DFT (PBEsol) predicts that tetragonal Cs₂ZnTe₂ in P4₂/mcm has an atomic volume of 41 A^3/atom.
r2SCAN meta-GGA predicts that wurtzite beryllium sulfide in P6₃mc has an atomic volume of 14 A^3/atom.
r2SCAN meta-GGA predicts that monoclinic Tl₂OsO₅ in P2₁/c has an atomic volume of 18 A^3/atom.
HSE06 hybrid DFT gives monoclinic CuZnAl₂GeSi₂BN₈ in Pc an atomic volume of 10 A^3/atom.
HSE06 hybrid DFT gives tetragonal AgCuMgSiS₄ in I4̄ an atomic volume of 20 A^3/atom.
HSE06 hybrid DFT predicts that GeSi11As in Cm (no spin) has an atomic volume of 21 A^3/atom.
r2SCAN+U predicts that Sr2FeAlO5 in Ima2 has an atomic volume of 13 A^3/atom.
r2SCAN+U+rVV10 predicts that CrICl in Cm has an atomic volume of 28 A^3/atom.
r2SCAN meta-GGA predicts that orthorhombic Ba₂GeS₄ in Pnma has an atomic volume of 28 A^3/atom. When Ba2GeS4 (Pnma) is measured, the volume is 26.92 Å³/atom (diffraction).
HSE06 hybrid DFT predicts that Zr2GeAsS4 in P-3m1 has an atomic volume of 26 A^3/atom.
r2SCAN meta-GGA gives rhombohedral Mo₂Au₂CO₂ in R3̄m an atomic volume of 13 A^3/atom.
r2SCAN+rVV10 gives Bi3Mn2SbS8 in Cm an atomic volume of 23 A^3/atom.